Calculated properties

[LDA] monoclinic TlNbOBr4 (C2), +5.4% shear strain between [010] and [100]: computed minimum direct band gap = 1.307 eV
[AM05] LiSb3O4Cl2 (Amm2), +2% biaxial strain in the (100) plane: computed minimum direct band gap = 2.406 eV
[HSE06] orthorhombic MgZnO2 (Pmmn): computed minimum direct band gap = 4.754 eV; vs expt.: MgZnO2 (alloy, P63mc): band gap = 4.5 eV (film)
[r²SCAN] rhombohedral VFe4AlSi2 (R-3m), -0.75% biaxial strain in the (10-10) plane: computed minimum direct band gap = 0.704 eV
[N12-SX] half-Heusler TaRhSn: computed minimum direct band gap = 2.310 eV
[HISS] trigonal CdMgSSe (P3m1): computed minimum direct band gap = 2.715 eV
[HSE06] tetragonal Mg2CuGaSe4 (I-42m), +2.4% uniaxial strain along [110]: computed minimum direct band gap = 2.161 eV
[HSE06] rhombohedral CsBiS2 (R-3m): computed minimum direct band gap = 2.385 eV; vs expt.: CsBiS2 (β, CsSbS2 type, P21/c): band gap = 1.43 eV
[PBEsol] 2-MnP4, +2% biaxial strain in the (010) plane: computed minimum direct band gap = 0.645 eV; vs expt.: unstrained MnP4 (monoclinic 8-layer (8L), C2/c): band gap = 0.28 eV (single crystal, thermal gap, twice the resistivity activation energy, resistivity vs temperature)
[HSE06] InGaN2 (P3m1), at 3 GPa: computed minimum direct band gap = 1.548 eV; vs expt.: In0.5Ga0.5N (alloy, wurtzite, P63mc): band gap = 1.75 eV (film, 295 K, optical absorption)
[PBEsol] Pb2ZrTiO6 (Cm): computed minimum direct band gap = 2.742 eV
[HSE06] cubic TiIrSb (F-43m), on the lattice of TiIrBi: computed minimum direct band gap = 2.340 eV; vs expt.: unstrained TiIrSb (F-43m): smallest direct gap = 2.4 eV (powder, diffuse reflectance)